1. Ag2UCl6 [P321]: r2SCAN+rVV10 maximum magnetic moment on an individual atom 1.90 μ_B, spontaneous magnetization 0.00 T, FM stabilisation energy against the most favourable competing order -1.3 meV per magnetic atom
2. CsCrCl3 [Pm-3m]: r2SCAN+U+rVV10 volume per atom 25.2 Å³/atom; vs measured: CsCrCl3 (P63mc): volume 28.38 Å³/atom (diffraction)
3. Ba4MnFe3O12 [Im-3]: PBE density 6.40 g/cm^3, atomization energy per atom 5.15 eV atom⁻¹, density of states at the Fermi level 0.06 per eV per atom
4. ZnAl2S4 [I41/a]: r²SCAN total magnetic moment per atom 0.00 Bohr magnetons per atom
5. scheelite-type PbMoO4: HSE06 calculated bandgap energy 3.74 eV
6. KNbO3 [Amm2]: r2SCAN+rVV10 density 4.65 g/cm^3, atomization energy per atom 6.08 eV atom⁻¹; vs measured: density 4.62 g/cm³ (distorted perovskite)
7. LuCo2PH [Cmcm]: r²SCAN modulus of rigidity (G) 93 GPa, elastic modulus 238 GPa
8. Mo, (1 1 0) slab: r²SCAN electron work function 4.58 eV; vs measured: work function 4.95 eV ((110) face)
9. Li6BN3 [R-3m]: HSE06 calculated bandgap energy 1.69 eV
10. MgAl2S4 [I-4]: HSEsol volume per atom 21.8 Å³/atom; vs measured: MgAl2S4 (Pnma): volume 19.10 Å³/atom (diffraction)
11. Li3Fe2CrO6 [C2/m]: r2SCAN+U maximum magnetic moment on an individual atom 3.98 μ_B, spontaneous magnetization 0.00 T, FM stabilisation energy against the most favourable competing order -33 meV per magnetic atom
12. IOF3 [Cm]: r2SCAN+rVV10 density 4.45 g/cm^3, energy relative to the most stable decomposition products 35 meV atom⁻¹, atomization energy per atom 2.69 eV atom⁻¹
13. UCoNi [Cmcm]: r²SCAN volume per atom 14.2 Å³/atom
14. MnCrGeO6 [P42nm]: r2SCAN+U density 5.44 g/cm^3, energy relative to the most stable decomposition products 21 meV atom⁻¹
15. LiBH4 [P21]: r²SCAN calculated min. direct gap 7.43 eV
16. Mg2(BH4)F3 [R-3], orbitals: B F H Mg: r2SCAN+rVV10 energy cost of exfoliation per unit area (ΔE_exf) 4.8 meV/Å², B s contribution to the monolayer valence band maximum 0.0 %, B p-orbital character of the VBM in the freestanding monolayer 43 %, F s contribution to the monolayer valence band maximum 0.0 %, F p-orbital character of the VBM in the freestanding monolayer 0.0 %, H s contribution to the monolayer valence band maximum 55 %
17. Sm3MgC [Pm-3m]: PBEsol Hubbard-I promotion energy of an f electron into empty conduction states 5.0 eV
18. BaCO3 [P63mc]: r²SCAN density 4.33 g/cm^3, energy relative to the most stable decomposition products 17 meV atom⁻¹, atomization energy per atom 6.07 eV atom⁻¹; vs measured: BaCO3 (witherite, Pnma): density 4.3 g/cm³
19. RhI3 [C2/m]: HSE06 calculated min. direct gap 2.01 eV; vs measured: optical gap 1.2 eV (powder)
20. RbH [Cmcm]: r2SCAN+rVV10 total magnetic moment per atom 0.00 Bohr magnetons per atom
21. AuMo3SeI5 [P-1]: HSE06 calculated min. direct gap 2.27 eV
22. TmPtSn [P-62m]: r²SCAN E_f -1.19 eV atom⁻¹
23. K2NpO4 [I4/mmm]: PBE density 5.01 g/cm^3, energy relative to the most stable decomposition products -74 meV atom⁻¹, atomization energy per atom 5.25 eV atom⁻¹
24. YRh2B2C [I4/mmm]: r²SCAN E_f -0.67 eV atom⁻¹